Simulation summary

With vdW-DF-cx, we obtain for HgLi3 (space group I4/mmm) a volume of 16.7 Å³ per atom. Experiment gives HgLi3 (Fm-3m) a volume of 17.65 Å³/atom (diffraction).